Computed values

r2SCAN+rVV10 predicts that Ca₆Bi₂PS (P2₁/c) has a formation energy of -1.3 eV/atom. r2SCAN+U predicts that CsBaUO₄ (I4mm) has a volume of 20 Å³/atom. r²SCAN gives ZrTaRu (Cmcm) a states at the Fermi level of 0.40 per eV per atom. r²SCAN gives Y₆Fe₂Sn (Immm) a sizes of spin moments (with spin-orbit coupling, Y) of 0.19 μB and a net spin moment (with spin-orbit coupling) of 1.77 μB per formula unit. r²SCAN gives SrPtCuIn₅ (Imm2) a unscreened plasma energy of free electrons of 4.62 eV, a least unscreened plasma energy over polarisations of 4.32 eV, a lowest plasmon of 11.76 eV, a plasmonic quality −ε1/ε2 at 633 nm of 0.54, a sunlight absorbed by an opaque piece of 33 % and a daylight through a 10 nm film of 20 %. r2SCAN+rVV10 predicts that Rb₂GeBr₂F₄ (I4/mmm) has a formation energy of -2.4 eV/atom. r²SCAN predicts that BaNi₃ (P6₃/mmc) (remark: metallic, and in good metals electrons carry most of the heat) has a bulk over shear modulus of 2.47, a longitudinal sound speed of 4.28 km/s, a transverse sound speed of 2.19 km/s, a mean sound speed of 2.46 km/s, a Debye temperature of 273 K and a minimum lattice thermal conductivity of 0.67 W/(m K). r²SCAN gives Zn₂P₂O₇ (zinc pyrophosphate) (C2) a volume of 14 Å³/atom. When Zn2P2O7 (C2/c) is measured, the volume is 11.02 Å³/atom (350 K, diffraction).